Calculated properties

[DFT-PBEsol] Cu2Sb-type MnAlGe (P4/nmm): calculated band gap = 0.00 eV [experiment: band gap 0 eV (metallic, no gap)]
[hybrid DFT (HSE06)] SnHgSeTe (Pmc2₁, No. 26): calculated band gap = 0.00 eV
[DFT (r2SCAN)] Na₂YSbS₄ (P2/m, No. 10): calculated band gap = 1.76 eV
[hybrid DFT (HSE06)] Be (P6₃/mmc, No. 194), shear strain of +1.8% between the [0001] and [11-20] directions: calculated band gap = 0.00 eV [experiment: unstrained Be (P63/mmc): band gap 0 eV (a metal, no gap)]
[r2SCAN0] CsYIn2I4Br2 (P1), -1% uniaxial strain along [001]: calculated band gap = 3.86 eV
[hybrid DFT (HSE06)] Cd₂Mg₂SeTe₃ (R3m, No. 160): calculated band gap = 1.64 eV
[v2-sregTM] CdZn3S2Te2 (R3m) (remark: doubtful: the gap is so narrow that the bands may be crossed or inverted): calculated band gap = 0.11 eV
[vdW-DF-cx] CaSnAs₂ (I-42d, No. 122) (remark: doubtful: it relaxed to a cell whose proportions differ from the given one's by over 8%): calculated band gap = 0.44 eV
[hybrid DFT (HSE06)] SrZn₂Cl₄F₂ (C2/m, No. 12): calculated band gap = 5.57 eV
[GW (G0W0@PBE)] KTaO₃ (Pm-3m, No. 221), +1.2% uniaxial deformation along [001]: calculated band gap = 3.36 eV [experiment: unstrained KTaO3 (perovskite, Pm-3m): band gap 3.5 eV]
[hybrid DFT (HSE06)] TiGe₃C₄ (P3m1, No. 156), fixed TiSi₃C₄ cell: calculated band gap = 1.34 eV
[DFT-PBEsol] BeZnGeTe4 (I-4): calculated band gap = 0.00 eV
[TPSSh] SrRuTeO6 (P312), at 20 GPa: calculated band gap = 1.09 eV
[HSE12s+SOC] VRu₃O₈ (Immm, No. 71): calculated band gap = 0.00 eV
[HSE12s] NaGaTe2 (P-4m2): calculated band gap = 1.14 eV
[PBE0-1/3] SnCdTe₂ (P3m1, No. 156): calculated band gap = 1.35 eV